V3Zr [P4/nmm] / r2SCAN (remark: without LO-TO splitting) / maximum zone-center phonon frequency (no LO-TO splitting): 273 cm⁻¹
InCsAs [C2/m] / PBEsol / formation energy per atom: -0.43 eV per atom
W2S3Se [R3m], R3m atomic arrangement with 20% mixed pairs / r2SCAN+D3(BJ) / unit-cell edge length a: 3.200 angstrom / lattice parameter c: 75.39 angstrom / mass density: 8.088 g cm⁻³ / mean nearest-neighbor separation: 2.426 angstrom
Bi2GaIn [C2/m], biaxially strained by +2.4% in the (001) plane, cell otherwise fixed / PBEsol / N(E) within ~0.2 eV of EF: 0.481 states/eV per atom / elastic strain energy: 9.504 meV per atom / average in-plane stress (σxx + σyy)/2 (tensile > 0): 2.262 GPa
AgBC4P4 [P-43m] / r2SCAN+D4 / theoretical electronic band gap: 3.25 eV
FeRuLaSi2 [I-4m2] / HSE06 / mean atomic volume: 16.9 Å3/atom
V2Cu6S4TeSe3 [Cm], (001)-plane biaxial strain: +1% / HSE06 / theoretical electronic band gap: 1.64 eV
ZnHg4SeTe4 [R3m], +1% axial strain in the [0001] direction / HSE06 / theoretical electronic band gap: 0.00 eV
trigonal Se / MACE-MPA-0+D3(BJ) (machine-learned potential) / bulk modulus K: 21 GPa; vs expt.: bulk modulus = 9.1 GPa (hexagonal, 298 K)
C8H8N2O2 [C2/c], under an applied pressure of 3 GPa / evGW0@PBEsol / theoretical direct band gap: 4.501 eV
CaSr2Se3 [Cmcm] / HSE06 (remark: doubtful) / conduction-band effective mass: 0.53 mₑ
C2H6Mg [P2_1/c] / HSE06+D3(BJ) / theoretical direct band gap: 4.896 eV
BaHfSb2O8 [C2/m], +1.5% biaxial strain in the (001) plane / HSE06 / mean atomic volume: 17.9 Å3/atom
Cr2YSi2 [I4/mmm] / PBEsol / formation energy per atom: -0.51 eV per atom
Cs2TiI6 [Fm-3m] / r2SCAN / mass density: 4.528 g cm⁻³ / mean nearest-neighbor separation: 3.069 angstrom / unit-cell edge length a: 11.64 angstrom / mean bond length between the Ti site and its 6 nearest neighbours: 2.769 angstrom; vs expt.: a = 11.5 Å
MnSc6As2 [P-62m] / mBEEF (remark: doubtful: it includes the strain energy of another functional's geometry) / formation energy per atom: -0.66 eV per atom
CoLaO3 [Imma] / PBEsol+SOC / theoretical electronic band gap: 0.00 eV; vs expt.: CoLaO3 (R-3c): band gap = 0.3 eV
ZrAg3 [Pm-3m] / r2SCAN+rVV10 / formation energy per atom: 0.22 eV per atom
paramontroseite VO2 / LDA / N(E) within ~0.4 eV of EF: 0.609 states/eV per atom / spin polarization around the Fermi energy: 64.88 % / maximum local spin moment: 0.980 μ_B
CrMgRbCsH6 [P3m1], FM ordering / TASK / maximum local spin moment: 2.130 μ_B
Rh5Ca [P6/mmm] / PET-OMat-S (machine-learned potential) / bulk modulus K: 154 GPa
TaSn2VO8 [Immm] / r2SCAN / maximum local spin moment: 1.631 μ_B
TcF6 [R-3] / PBEsol (remark: doubtful: a missing or small moment may come from starting with too little spin, or none) / N(E) within ~0.2 eV of EF: 1.727 states/eV per atom
zircon VScO4 / r2SCAN / mean atomic volume: 11.8 Å3/atom; vs expt.: volume = 11.79 Å³/atom (296 K, diffraction)
LaFeSe3 [Pnma], spins ferromagnetic / r2SCAN / theoretical electronic band gap: 0.00 eV
Au2La3 [I4/mmm] / OFR2 / N(E) within ~0.2 eV of EF: 0.932 states/eV per atom
alpha-WB, biaxially strained by +1% in the (110) plane, cell otherwise fixed / r2SCAN / mean nearest-neighbor separation: 2.109 angstrom / minimum first-shell distance around B: 1.897 angstrom / distance from boron to the furthest atom in its first coordination sphere: 1.897 angstrom
MgMnCoPt [F-43m] / r2SCAN / mass density: 9.775 g cm⁻³ / mean nearest-neighbor separation: 2.639 angstrom / unit-cell edge length a: 6.095 angstrom / mean bond length between the Co site and its 8 nearest neighbours: 2.639 angstrom
cubic Laves phase Co2Ta / PBEsol / formation energy per atom: -0.26 eV per atom
AlB2-type TiB2 [P6/mmm], +1.2% axial strain in the [11-20] direction / PBEsol / theoretical electronic band gap: 0.00 eV; vs expt.: unstrained TiB2 (P6/mmm): band gap = 0 eV (a metal, no gap)
Li2MgCdP2 [P-4m2] / PBEsol / formation energy per atom: -0.62 eV per atom
Nb2CoAl4 [Cm], no spin / AM05 (remark: doubtful: it includes the strain energy of another functional's geometry) / total energy with respect to the ferromagnetically initialised solution: -44.08 meV per Co atom